Within rSCAN, intermetallic MgZr2Rh3 [P4/mmm] (lattice fixed to that of MgTi2Rh3) is found to have a density of states within about 0.2 eV of the Fermi energy of 0.599 states/eV per atom.

intermetallic VWRhAg [Pmmm] was studied in hybrid DFT (HSE06), where its wavenumber of the lowest-lying optical phonon at the Brillouin zone centre (negative if imaginary) equals 80.41 cm-1.

HfSn3S3Se5 [P3m1] was studied in HSE03, where its computed direct band gap equals 1.475 eV.

LiO [P-6m2] (at 8 GPa) was studied in PBEsol+D3(BJ), where its computed band gap equals 1.5 eV. When LiO (P63/mmc) at ambient pressure is measured, the optical gap is 3.0 eV (powder, 295 K, UV/Vis diffuse reflectance).